Simulation summary

With DFT-HSE06, we obtain for a neutral S vacancy defect (site 3 of 4) in a sheet of Mo3S4Te2 (supercell size: 27 atoms) (remark: doubtful) an ionisation energy of 4.65 eV.
With rVV10, we obtain for an isolated sheet of ordered InSe0.5S0.5 [P6_3mc, #186] (thickness of 3 layers) a cleaving energy of 0.32 J/m2.
With PBE+D3(BJ), we obtain for ordered In0.75Ga0.25Se0.75S0.25 [Pm, #6] a lattice parameter along the a axis of 6.813 Å, a b lattice parameter of 3.927 Å, a cell length c of 8.467 Å, a density of 5.203 g/cm^3, a mean NN distance of 2.542 Å and an interaxial angle β in the conventional cell of 105.7 °.
With DFT (LDA), we obtain for the ordered Hf0.5Ti0.5O2 (110) surface [I4_1/amd, #141] (9.5 Å thick film) an electron affinity (EA) of 4.55 eV.
Calculations on α-cristobalite SiO2 [P41212] with Tersoff (force field) yield a mean atomic volume of 15.3 Å³/atom. Experimentally, it has a volume of 14.11 Å³/atom (10 K, diffraction).
With DFT-PBEsol, we obtain for the FePd (11-20) surface [R-3m, #166] (8.0 Å thick film) a work function Φ of 4.57 eV.
Calculations on Zr4CN3 [Pm-3m] with DFT-PBEsol yield a formation energy from the elements of -1.74 eV atom⁻¹.
With LAK, we obtain for a neutral Ta vacancy defect (next to 6 P) in ordered Ta0.5Nb0.5As0.25P0.75 [Cm, #8] (supercell size: 24 atoms) a maximum site-projected spin moment of 0.177 μB.
Calculations on Zr substituting for Ti in HfTiCO [R3m] (1 in 7) with DFT-PBEsol yield a lattice parameter along the a axis of 3.147 Å, a cell length c of 15.53 Å, a ⟨d⟩ from the doped site to its 6 NNs of 2.269 Å and a lattice volume change on a per-atom basis of 1.735 %.
With PET-OMAD-S (machine-learned potential), we obtain for Si4GeCSn2 [Cm, #8] a mean atomic volume of 20.6 Å³/atom.
Calculations on GaAl6P5As2 [R3m, #160] with PBE+D3(BJ) yield a calculated largest gap near E_F of 1.289 eV and a calculated HOMO-LUMO energy gap ΔE_HL of 1.289 eV.
Calculations on Pb6SSe5 [C2/m, #12] with PET-OMat-S (machine-learned potential) yield a Voigt–Reuss–Hill shear modulus of 23.06 GPa, an aggregate Young's modulus Y (VRH) of 59.05 GPa and a Poisson's ratio (Voigt–Reuss–Hill average) of 0.281.